Within SevenNet-0 (machine-learned potential), ScTiW4 in F-43m, #216 (remark: without LO-TO splitting) is found to have an ω_max(Γ) of 196 1/cm.
Within WC, CuO in P42/mmc, #131 (-2.4% uniaxial strain along [100]) (remark: without LO-TO splitting) is found to have an ω_max(Γ) of 544 1/cm. In experiments on unstrained CuO (monoclinic tenorite, C2/c), the highest zone-centre phonon is 633.5 cm⁻¹ (powder, in situ Raman).
Within HSE, ZrNi2P2 in I4/mmm, #139 (remark: without LO-TO splitting) is found to have an ω_max(Γ) of 487 1/cm.
ScSbNi2O6 in R3, #146 (-0.5% biaxial strain in the (11-20) plane) was studied in r²SCAN (remark: not the ground state; without LO-TO splitting), where its ω_max(Γ) equals 709 1/cm. As measured, unstrained ScSbNi2O6 (R3) has a highest zone-centre phonon of 723 cm⁻¹ (polycrystal, unpolarised Raman).
Within PET-MAD-S 1.6 (machine-learned potential), AgInTe2O8 in C2/m, #12 (+3% biaxial strain in the (001) plane) (remark: doubtful: it relaxed to a cell whose proportions differ from the given one's by over 8%; without LO-TO splitting) is found to have an ω_max(Γ) of 814 1/cm.
Within GGA-PBEsol, InGeSb2 in R-3m, #166 (remark: without LO-TO splitting) is found to have an ω_max(Γ) of 135 1/cm.
Within GGA-PBEsol, TiNi6Si4 in P-6m2, #187 (remark: without LO-TO splitting) is found to have an ω_max(Γ) of 459 1/cm.
Cu2CdGeSeTe3 in Cm, #8 (-1.5% biaxial strain in the (001) plane) was studied in MACE-MPA-0 (machine-learned potential) (remark: without LO-TO splitting), where its ω_max(Γ) equals 212 1/cm.
TiClI3 in P63mc (at 1.5 GPa) was studied in r2SCAN+D3(BJ) (remark: without LO-TO splitting), where its ω_max(Γ) equals 463 1/cm.
ordered Si0.25Ge0.75O2 in P-4, #81 (-2.4% biaxial strain in the (001) plane) was studied in r²SCAN (remark: without LO-TO splitting), where its ω_max(Γ) equals 1048 1/cm.
Within HSE, CaAgZnSi2 in I-4m2 (-1.5% biaxial strain in the (001) plane) (remark: without LO-TO splitting) is found to have an ω_max(Γ) of 467 1/cm.
Y3Sc2GaN6 in C2/m, #12 was studied in MACE-MPA-0 (machine-learned potential) (remark: without LO-TO splitting), where its ω_max(Γ) equals 580 1/cm.
Within GGA-PBEsol, ordered Sn0.4Ge0.2Si0.4 in R-3m, #166 (remark: without LO-TO splitting) is found to have an ω_max(Γ) of 392 1/cm.
Within r²SCAN, CaRuO4 in I41/a, #88 (+1% biaxial strain in the (001) plane, other dimensions held) (remark: without LO-TO splitting) is found to have an ω_max(Γ) of 829 1/cm.
Within GGA-PBEsol, AlB5N6 in P3m1, #156 (+0.75% biaxial strain in the (0001) plane) (remark: without LO-TO splitting) is found to have an ω_max(Γ) of 1241 1/cm.
Within rVV10, VPO5 in P4/nmm, #129 (remark: without LO-TO splitting) is found to have an ω_max(Γ) of 1059 1/cm.
Within PET-OMat-S (machine-learned potential), Sc3Co6ZnIn2 in C2/m (remark: without LO-TO splitting) is found to have an ω_max(Γ) of 266 1/cm.
B20 RuGe (+2% uniaxial strain along [111], other dimensions held) was studied in r²SCAN (remark: without LO-TO splitting), where its ω_max(Γ) equals 295 1/cm.
Within GGA-PBEsol, ω-Mo (remark: without LO-TO splitting) is found to have an ω_max(Γ) of 202 1/cm.
Y2ZrN3 in P-3m1, #164 (at 4 GPa) was studied in GGA-PBEsol (remark: without LO-TO splitting), where its ω_max(Γ) equals 521 1/cm.
Al2Ga3BP6 in Pmm2, #25 was studied in r²SCAN (remark: without LO-TO splitting), where its ω_max(Γ) equals 633 1/cm.
NbMn4In in F-43m, #216 was studied in MACE-MPA-0 (machine-learned potential) (remark: without LO-TO splitting), where its ω_max(Γ) equals 208 1/cm.
Within HSE, CN in Pnnm, #58 (+1% uniaxial strain along [010]) (remark: without LO-TO splitting) is found to have an ω_max(Γ) of 1398 1/cm. Experiment gives unstrained CN (Pbca) a highest zone-centre phonon of 2340 cm⁻¹ (20 K, Raman spectroscopy).
Within r²SCAN, AgSn2 in Fm-3m, #225 (-0.8% biaxial strain in the (111) plane) (remark: without LO-TO splitting) is found to have an ω_max(Γ) of 115 1/cm.
Within GGA-PBEsol, Zr4NiSn in I422, #97 (remark: without LO-TO splitting) is found to have an ω_max(Γ) of 261 1/cm.
VCrW in I4mm, #107 was studied in r²SCAN (remark: without LO-TO splitting), where its ω_max(Γ) equals 345 1/cm.
Rb2Ga2SiGe in P-6m2 (+1% biaxial strain in the (0001) plane) was studied in BEEF-vdW (remark: without LO-TO splitting), where its ω_max(Γ) equals 300 1/cm.
MgCd2S2Te in P3m1, #156 (at 1.5 GPa) was studied in HISS (remark: without LO-TO splitting), where its ω_max(Γ) equals 323 1/cm.
ZrRuGa in Imma was studied in PET-OMat-S (machine-learned potential) (remark: without LO-TO splitting), where its ω_max(Γ) equals 318 1/cm.
GaAl3N3As in P3m1, #156 was studied in N12 (remark: without LO-TO splitting), where its ω_max(Γ) equals 722 1/cm.
CaSrSb in I4/mmm was studied in PET-OMAD-S (machine-learned potential) (remark: without LO-TO splitting), where its ω_max(Γ) equals 185 1/cm.
Within r²SCAN, ScInGa2N4 in P3m1, #156 (remark: without LO-TO splitting) is found to have an ω_max(Γ) of 696 1/cm.